Simulation summary

CuAu-ordered CuInS2 (space group P-4m2), Ag substituting for Cu, 25% Ag; HSE; computed max. energy gap near E_F: 1.167 eV; computed energy gap between occupied and unoccupied states: 1.167 eV [measured: undoped CuInS2 (I-42d): band gap 1.5 eV (optical absorption and thermoreflectance)]
W2MoSe2Te4 (space group P-6m2), Fe substituting for Mo, 1 in 4; r2SCAN+rVV10 (remark: doubtful: the moment doesn't fit the electron count, so bands are partly filled on this k-mesh); computed energy gap between occupied and unoccupied states: 0.000 eV
YPo (space group Fm3̄m, cubic); HSE; density of electronic states g(E) within roughly 0.4 eV on either side of the Fermi level: 0.677 states/eV per atom
AgZnInSe₃(010) slab (space group Cm, monoclinic), 4.1 Å thick film; HSE; surface energy σ: 0.2 J/m^2